[HSE06+BSE] CFN in Pmmn, P = 1.5 GPa: binding energy of the lowest zero-momentum exciton = 2.998 eV, lowest bright exciton energy = 4.490 eV, refractive index at 589 nm including excitonic effects = 1.554
[HSE06] Ag2InSbSe4 in Cccm (remark: doubtful: it includes the strain energy of another functional's geometry): ΔHf = -0.30 eV atom⁻¹
[HSEsol] Co2LiSi in Fm-3m: V/N = 9.5 Å³ per atom
[B3LYP] ordered SnSe0.5Te0.5 in Cm, uniaxial [100] strain of +1%, laterally clamped: calculated band gap = 1.16 eV
[mBEEF] Mo3Co2NiSi3 in P3m1 (remark: doubtful: it includes the strain energy of another functional's geometry): ΔHf = 0.07 eV atom⁻¹
[rev-vdW-DF2] WCl6 in R-3: V/N = 25.0 Å³ per atom [experimental value: volume = 25.50 Å³/atom (diffraction)]
[PBEsol] ordered Ti5Zn4Al0.5Ga0.5 in I4/mmm: DOS within ~0.4 eV of EF = 0.952 states/eV per atom
[r²SCAN+rVV10] ZrS2O8 in C2/m: V/N = 12.5 Å³ per atom [experimental value: ZrS2O8 (Pnma): volume = 11.60 Å³/atom (diffraction)]
[r2SCAN] hexagonal La2O2S, +4.5% (0001) biaxial strain: lowest zone-centre optic mode frequency (negative when imaginary) = 96.91 1/cm
[SevenNet-l3i5 (machine-learned potential)] Y2PtAuGa4Al8 in I4/mmm: modulus of rigidity (Hill average) = 19.51 GPa, isotropic Young's modulus in the Voigt–Reuss–Hill (VRH) scheme = 54.71 GPa, elastic stiffness c11 = 111.9 GPa, elastic stiffness c12 = 76.06 GPa, elastic stiffness c13 = 83.85 GPa, elastic stiffness c33 = 131.3 GPa
[MACE-MPA-0 (machine-learned potential)] RbZn4P3 in R-3m: elastic stiffness c44 = 18.27 GPa, Poisson's ratio (Voigt–Reuss–Hill average) = 0.289, polycrystalline longitudinal elastic wave velocity vl = 4.196 km s⁻¹, vt (polycrystal) = 2.287 km s⁻¹, elastic Debye temperature θD = 273.8 K
[r2SCAN] C6H28N6S6Si2 in P-1 (remark: doubtful): electron effective mass m* = 2.13 m_0